MACE-MPA-0 (machine-learned potential) run on In4Al2As3Sb3 in P3m1, no. 156 finished: V/N = 31 Å3/atom
PET-OMAD-S (machine-learned potential) run on SrAgI5Br in P1, no. 1 finished: minimum optical phonon frequency ω_min at the Γ point (imaginary modes negative) = 21.32 cm-1
PBE0 run on T-YNbO4 finished: theoretical electronic band gap = 6.2 eV [measured: YNbO4 (monoclinic fergusonite, C2/c): band gap 4.55 eV (powder, UV-vis diffuse reflectance)]
r2SCAN run on Y2Cu2GeSn in P-6m2, no. 187 finished: elastic constant C33 = 98.04 GPa, elastic constant C44 = 55.79 GPa, Poisson's ratio (Hill) = 0.249, polycrystalline longitudinal sound velocity = 4.846 km/s, transverse acoustic velocity vT in polycrystalline form = 2.800 km/s, elastic Debye temperature θD = 337.9 K
PBEsol run on In5AlN3P3 in P3m1, no. 156 finished: V/N = 19 Å3/atom
HSE06 run on RuZn2 in P4/mmm, no. 123 (remark: without LO-TO splitting) finished: highest Γ-point phonon frequency = 268 cm-1
HSE06 run on TiCr3 in Immm, no. 71 finished: minimum optical phonon frequency ω_min at the Γ point (imaginary modes negative) = 200.0 cm-1
MS2 run on BeZn4Se5 in I-4 finished: harmonic average of the effective mass of holes over crystal directions = 0.315 mₑ
LDA run on V2MoRu in Fm-3m finished: V/N = 13 Å3/atom
r2SCAN run on BeMn3Se4 in R3m, no. 160 (remark: not the ground state) finished: formation enthalpy = -0.8 eV atom⁻¹
LDA run on Ag2ZnGeSe4 in I-42m finished: theoretical electronic band gap = 0.0 eV
r2SCAN run on Cu5Ag3 in Amm2 finished: V/N = 14 Å3/atom